Comparing methods with experiment: superconducting temperature

MoB-type WB. Calculations give 1.1 K with PBEsol with spin–orbit coupling, 1.3 K with PBEsol with spin–orbit coupling, by Allen and Dynes formula and 1.2 K with DFT-r2SCAN. Measurements give 4.3 K (by magnetic measurements).

TiIrGe (Pnma). Calculations give 8.8 K with anisotropic Eliashberg theory in r2SCAN and 6 K with anisotropic Eliashberg theory in PBEsol. In the lab it is 2.24 K (roughly, by resistivity, susceptibility and heat capacity, on a polycrystal).

MoAs2 (C2/m). Calculations give 0.77 K with r2SCAN, by Allen and Dynes formula, 0.76 K with r2SCAN, by McMillan's formula and 0.67 K with DFT-r2SCAN. In the lab it is 0.41 K.

AuSb2 (Pa-3). Calculations give 0.15 K with r2SCAN, by McMillan's formula, 0.12 K with DFT-r2SCAN and 0.15 K with r2SCAN, by Allen and Dynes formula. Experiment gives 0.58 K.